SevenNet-l3i5 (machine-learned potential) gives AuReO4 in I41/a a lowest zone-center optical phonon frequency (negative if imaginary) of -32.73 cm-1.
DFT (PBEsol) gives rock salt GeS an average volume per atom of 19.0 Å³ per atom. Experimentally, GeS (Pnma) has a volume of 20.54 Å³/atom (diffraction).
r2SCAN meta-GGA gives WAl in P-6m2 a lowest zone-center optical phonon frequency (negative if imaginary) of 182.2 cm-1.
PET-OMAD-S+D3(BJ) (machine-learned potential) predicts that ordered GaTe0.5Se0.5 in R3m (-3.6% equibiaxial strain in (0001)) has an average volume per atom of 24.1 Å³ per atom.
r2SCAN meta-GGA gives CrNbO4 in Cmmm (spins alternating (010) planes) (remark: doubtful: it includes the strain energy of another functional's geometry) an energy difference ΔE relative to the ferromagnetically initialised solution of -8.52 meV per Cr atom.
SevenNet-l3i5 (machine-learned potential) gives Nb3V3As2 in R32 (+0.8% uniaxial strain along [11-20]) an E(ε) − E(0) of 0.588 meV per atom and a uniaxial stress (tension positive) of 1.560 GPa.
revTPSS gives TiTa2NbC4 in C2/m (+2% strain along the [100] axis, no transverse cell relaxation) an electronic DOS in a window of about ±0.2 eV centered on the Fermi energy of 0.328 states/eV per atom.
PBE0 gives In4AlP2Sb3 in Imm2 (-1% biaxial strain in the (001) plane) a calculated band gap of 1.20 eV.
PET-OMat-S (machine-learned potential) gives ordered HgSe0.5Te0.5 in R-3m an average volume per atom of 26.8 Å³ per atom.
DFT (PBE) gives ordered NiSe0.5Te0.5 in P-6m2 an electronic DOS in a window of about ±0.2 eV centered on the Fermi energy of 0.657 states/eV per atom and an average band velocity magnitude at E_F of 4.138 10⁵ m/s.
Stillinger-Weber (force field) gives CdZnSe2 in P3m1 an average volume per atom of 25.1 Å³ per atom.
HSE06 hybrid DFT predicts that a freestanding sheet of ordered BiSbSe0.5S1.5Te (remark: doubtful) has an ionization energy of 6.14 eV.